Computed values

Q: What does PET-OMAD-S (machine-learned potential) give for an atomically thin sheet of SSeSn (remark: without LO-TO splitting)?
A: The highest optical phonon frequency at Γ is 321 1/cm.

Task: estimate the PET-OMAD-S (machine-learned potential) result for orthorhombic Ag8Se6Sn ([010]–[001] shear strain: +5.4%).
Answer: E(ε) − E(0) 2.260 meV/atom and shearing stress 0.633 GPa

Q: What does MACE-MPA-0+D3(BJ) (machine-learned potential) give for HfO8Zr3 (space group Amm2) ((001)-plane biaxial strain: -0.75%)?
A: The E(ε) − E(0) is 2.181 meV/atom and the average in-plane stress (σxx + σyy)/2 (tensile > 0) is -4.127 GPa.

Experiment gives ClTl (Pm-3m) a volume of 29.68 Å³/atom (diffraction).
Task: estimate the r2SCAN result for ClTl (space group F-43m).
Answer: volume 45 Å3/atom

Q: What does PET-MAD-S 1.6 (machine-learned potential) give for PdAuAg2 (space group Pmm2) (-2% biaxial strain in the (001) plane)?
A: The E(ε) − E(0) is 7.022 meV/atom and the average in-plane stress (σxx + σyy)/2 (tensile > 0) is -3.448 GPa.

Q: What does LDA give for CdMgO4Zn2 (space group Pmm2) ((100)-plane biaxial strain: -2%)?
A: The wavenumber of the lowest-lying optical phonon at the Brillouin zone centre (negative if imaginary) is 69.48 1/cm.

Task: estimate the r2SCAN result for As2Mg3P2Sb2 (space group Cmm2) (ε = +1% along [010], all other strain components zero).
Answer: mean nearest-neighbour distance 2.659 angstrom, d_min(As–first shell) 2.687 angstrom and distance from arsenic to the furthest atom in its first coordination sphere 2.811 angstrom

Task: estimate the PBEsol result for antiperovskite Ca3OPb (under 1 GPa pressure) (remark: doubtful).
Answer: Hill shear modulus 46.12 GPa, polycrystalline Young's modulus (Hill) 110.8 GPa, elastic tensor component C11 110.0 GPa, elastic tensor component C12 37.49 GPa, elastic tensor component C44 54.15 GPa and polycrystalline Poisson's ratio ν (Hill average) 0.201

Q: What does PBE give for HfFeAs (space group Pnma)?
A: The volume is 15 Å3/atom.

Task: estimate the PBE result for MgSe2Zn (space group P3m1) (-1% uniaxial strain parallel to [1-100]).
Answer: computed VBM–CBM gap 1.5 eV

Task: estimate the PBEsol result for Cd2HgTe4Zn (space group P3m1) (P3m1 atomic arrangement with 30% mixed pairs).
Answer: ΔEf -0.3 eV per atom

Task: estimate the PBEsol result for GaP3Sc2 (space group P-6m2).
Answer: computed VBM–CBM gap 0.0 eV